Simulation summary

At the r²SCAN+D4 level, ZrCl2 (C2/m) shows a largest atomic moment of 0.36 μB, a magnetisation of 0.00 T, a size of the spin polarisation at Fermi level of 0.0 % and a lead of parallel spins over the best other order of -20 meV per magnetic atom.

According to r2SCAN, monoclinic Na₄CoO₄F (C2/m, No. 12) has a largest atomic moment of 2.86 μB, a magnetisation of 0.00 T and a lead of parallel spins over the best other order of -45 meV per magnetic atom.

According to r2SCAN, KTl2CrCl6 (R-3) has a volume of 29 Å³/atom.

In experiments on Gd2Ni7 (R-3m), the volume is 14.26 Å³/atom (diffraction). At the r2SCAN level, rhombohedral Gd₂Ni₇ intermetallic (R3̄m, No. 166) shows a volume of 14 Å³/atom.

At the r2SCAN level, hexagonal gold niobium sulfide (AuNbS₂) (P6₃/mmc, No. 194) shows a density of 7.82 g/cm³, an energy above competing phases of -46 meV/atom, a cohesive energy of 4.90 eV/atom and a states at Fermi level of 0.04 per eV per atom.

At the HSE06 level, 2H-silver gallium oxide (P6₃/mmc, No. 194) shows an energy of formation of -1.3 eV/atom.

According to r2SCAN, rhombohedral calcium rhenium oxide (CaReO₃) (R3̄, No. 148) has a density of 7.07 g/cm³ and a cohesive energy of 5.82 eV/atom.

According to r²SCAN+rVV10, monoclinic Li₂SiS₃ (Cc, No. 9) has an energy of formation of -1.2 eV/atom.

According to r2SCAN, thortveitite-type scandium pyrogermanate (C2/m, No. 12) has a bulk modulus of 155 GPa.

According to r2SCAN, tetragonal lithium barium manganese arsenide (LiBaMnAs₂) (I4̄m2, No. 119) has a density of 5.07 g/cm³, an energy above competing phases of 45 meV/atom, a cohesive energy of 3.48 eV/atom and a states at Fermi level of 0.23 per eV per atom.

At the HSE06 level, tetragonal rubidium strontium tantalum oxide (RbSrTaO₄) (P4/nmm, No. 129) shows a calculated band gap of 3.6 eV.

According to r²SCAN+rVV10, trigonal TlC₆F (P3m1, No. 156) has an energy of formation of -0.4 eV/atom.

At the r²SCAN+rVV10 level, cubic Cs₂MnF₆ (cesium hexafluoromanganate(IV)) (Fm3̄m, No. 225) shows a volume of 19 Å³/atom.

According to r²SCAN+rVV10, tetragonal cesium silver bromide (Cs₂AgBr₄) (I4/mmm, No. 139) has an energy of formation of -1.4 eV/atom.

According to r²SCAN+U+rVV10, TiVBr4 (P2/m) (remark: the magnetic order is undecided) has a largest atomic moment of 2.58 μB, a magnetisation of 0.07 T and a lead of parallel spins over the best other order of -22 meV per magnetic atom.

At the PBE level, cubic Sm₄Pt₇Al₆ intermetallic (Im3̄m, No. 229) shows a density of 11.01 g/cm³ and a states at Fermi level of 0.50 per eV per atom.

At the rev-vdW-DF2 level, orthorhombic strontium lead oxide (SrPbO₂) (Fdd2, No. 43) shows an energy of formation of -2.0 eV/atom.

Experimentally, Ba2Fe6O11 (Pnnm) has a volume of 13.97 Å³/atom (diffraction). At the PBE+U level, rhombohedral barium iron oxide (Ba₂Fe₆O₁₁) (R3, No. 146) shows a volume of 15 Å³/atom.

According to HSE06 with spin-orbit coupling, rock-salt AgF (Fm-3m) has an excess of the least direct gap over the band gap by HSE06 with spin-orbit coupling of 1.61 eV and a narrowing of HSE06's band gap by spin-orbit coupling of 0.05 eV.

At the HSE06 level, rhombohedral ordered K₀.₄Na₁.₆O (R3̄m, No. 166) shows a calculated least direct gap of 2.60 eV.

According to r2SCAN, TlCrF3 (I4/mcm) has a density of 6.79 g/cm³, an energy above competing phases of 59 meV/atom and a cohesive energy of 4.07 eV/atom.

At the an optimally tuned hybrid (PBE-based) level, orthorhombic Rb₂S (rubidium sulphide) (Pnma, No. 62) shows a tuned share of exact exchange at short range of 36.2 % and a spread of the Wannier function that it's tuned on of 2.54 Å².

In experiments on VN (Fm-3m), the volume is 8.82 Å³/atom (293 K, diffraction). According to PBE, hexagonal VN (vanadium mononitride) (P6₃/mmc, No. 194) has a volume of 9 Å³/atom.

According to r2SCAN, rhombohedral silver copper oxide (AgCuO₂) (R3̄m, No. 166) has a net moment of 0.0 μB/atom.